Experimentally, CdSe (F-43m) has a band gap of 1.7 eV (zincblende, 300 K). DFT-PBE predicts that cubic CdSe (space group F-43m, No. 216) has a calculated Eg of 0.5 eV.
DFT-PBE gives a Ni₄HfAs₂(0 0 1) slab (space group P4₂/mnm, No. 136) (thickness t = 3.8 Å) a workfunction of 4.6 eV.
SevenNet-l3i5+D3(BJ) (machine-learned potential) predicts that ordered Mg₀.₅Cd₀.₅O (space group P-4m2, No. 115) has an enthalpy of mixing ΔH_mix from the F-43m end members CdO and MgO of 8.688 meV atom⁻¹.
DFT-r2SCAN gives Ti₂WNbO₈ (space group Pm, No. 6) a ΔHf of -2.8 eV/atom.
DFT-PBEsol predicts that the (100) surface of RuB2 (space group Pmmn) (5.7 Å film) has a surface energy γ of 2.9 J m-2.
DFT-PBEsol gives the (110) surface of half-Heusler LiCdAs (space group F-43m) (11.2 Å film) a valence band maximum below the vacuum level of 4.3 eV.
PET-OMAD-S (machine-learned potential) gives Al5AsSb4 (space group Cm) a cell volume per atom of 28 Å³/atom.
Experimentally, NaF (Fm-3m) has a volume of 12.49 Å³/atom (341 K, diffraction). DFT-PBE gives rock-salt NaF a cell volume per atom of 13 Å³/atom.
DFT-r2SCAN predicts that Al₃Cu₂Ni (space group P2/m, No. 10) has an electronic density of states near the Fermi level (within about 0.4 eV) of 0.201 states/eV per atom.
DFT-PBEsol gives a two-dimensional (2D) nanosheet of PtSnSe₄ (space group C2/m, No. 12) (2L) a valence band maximum below the vacuum level of 5.4 eV.
PW91 predicts that NbW₂VO₈ (space group Pmmm, No. 47) (remark: doubtful) has an electronic density of states near the Fermi level (within about 0.4 eV) of 0.535 states/eV per atom.
When bulk In2O3 (corundum (α), R-3c) is measured, the optical gap is 3.7 eV. r2SCAN+rVV10 gives a rh-In₂O₃(0001) slab (thickness t = 12.3 Å) a calculated Eg of 1.7 eV.
DFT-PBE gives a WC-type MoP(11-20) slab (thickness t = 9.6 Å) a workfunction of 4.5 eV.
DFT (LDA) gives an ordered Ga₀.₅Al₀.₅As₀.₅Sb₀.₅(11-20) slab (space group P3m1, No. 156) (thickness t = 4.1 Å) an electron affinity χ of 4.0 eV.
Experimentally, CdTe (F-43m) has a formation enthalpy of -100.4 kJ/mol (experimental value from handbooks). DFT (LDA) gives hexagonal CdTe (remark: doubtful: it includes the strain energy of another functional's geometry) a ΔHf of -0.4 eV/atom.
DFT-r2SCAN gives Hg₂Cd₅SeTe₆ (space group Imm2, No. 44) a calculated largest energy gap near the Fermi level of 0.548 eV and a calculated gap between the highest occupied and lowest unoccupied levels of 0.548 eV.
DFT-PBE predicts that AlP3O9 (space group Cc) has a calculated Eg of 5.6 eV.
DFT-r2SCAN predicts that B on the C site (next to 4 Si) in HfSi₄C₅ (space group I-4, No. 82) (substituted fraction x = 1/20) has a ΔE_sub of 2.0 eV.
DFT-PBE gives Zr₂ScC₃ (space group I4/mmm, No. 139) a cell volume per atom of 13 Å³/atom.
Experimentally, CaNaHSiO4 (P21) has a volume of 11.62 Å³/atom (diffraction). DFT-PBEsol predicts that CaNaHSiO₄ (space group P2₁, No. 4) has a cell volume per atom of 12 Å³/atom.
DFT-HSE06 gives In on the Cd site (site 2 of 2) in Zn₂CdSe₃ (space group P3m1, No. 156) (substituted fraction x = 1/6) a calculated largest energy gap near the Fermi level of 1.231 eV and a calculated gap between the highest occupied and lowest unoccupied levels of 0.000 eV.
DFT-PBE gives Se on the F site in PbFCl (space group Pmmn, No. 59) (biaxial ε∥ = -2% on (100), doping level 1/8) (remark: doubtful: it includes the strain energy of another functional's geometry) a ΔE_sub of 5.9 eV.
DFT-PBE predicts that a Cu₅In₃O₄(1 0 0) slab (space group P2, No. 3) (thickness t = 9.0 Å) has a surface energy γ of 0.3 J m-2.
DFT-PBE gives the (11-20) surface of Ga5As4Sb (space group R3m) (8.3 Å film) a surface energy γ of 0.5 J m-2.
DFT-PBE gives the (001) surface of MnP-type NiSi (space group Pnma) (8.4 Å film) a mean nearest-neighbour (NN) spacing of 2.283 Å, a separation of the film's two opposite outermost atomic planes of 7.128 Å and a minimum nearest-neighbour distance of 2.260 Å.
In experiments on Ag (Fm-3m), the mean surface energy is 1.14 J/m² (crystal-vapour). PET-OMAD-S (machine-learned potential) gives the (001) surface of Ag (space group Fm-3m) (18.2 Å film) a surface energy γ of 1.2 J m-2.
WC gives an AlCuTi₂(1 1 0) slab (space group Pmmm, No. 47) (thickness t = 4.6 Å) a calculated Eg of 0.0 eV.
BLYP gives a neutral O vacancy defect (next to 2 Hf and 1 V) in VHfO₄ (space group Cmmm, No. 65) (24-atom host supercell) an electronic density of states near the Fermi level (within about 0.4 eV) of 0.460 states/eV per atom, a spin polarisation in the vicinity of the Fermi level of 99.64 %, a total magnetization of the cell of 6 μB and a maximum site-projected spin moment of 1.628 μB.
Experimentally, Te (hexagonal, P3121) has a work function of 4.95 eV. HSEsol gives a trigonal Te(0001) slab (space group P3₁21, No. 152) (thickness t = 21.8 Å) a workfunction of 4.9 eV.
DFT-PBE gives a neutral Lu-on-Co antisite defect in MnCoLuSi₂ (space group I-4m2, No. 119) (25-atom host supercell) (remark: doubtful) a mean outward displacement of first-shell atoms from the defect site of 0.260 Å and a maximum host-atom displacement of 0.271 Å.
MACE-MPA-0 (machine-learned potential) gives a neutral S-on-Mo antisite defect (site 1 of 3) in Mo₃NbS₇Se (space group P3m1, No. 156) (36-atom supercell, referenced to the pure elements) (remark: doubtful: it includes the strain energy of another functional's geometry) a defect formation energy of 6.0 eV.
DFT (LDA) predicts that O on the B site in AlB2-type MgB₂ (space group P6/mmm, No. 191) (substituted fraction x = 1/16) has a ΔE_sub of -1.9 eV.